half-Heusler NbIrGe was studied in LDA, where its volume equals 17.2 Å³/atom. Measurements on NbIrGe (Pnma) find a volume of 15.52 Å³/atom (diffraction). Within MACE-MPA-0 (machine-learned potential), ScHfFeGe₂ [No. 12] is found to have a volume of 16.8 Å³/atom.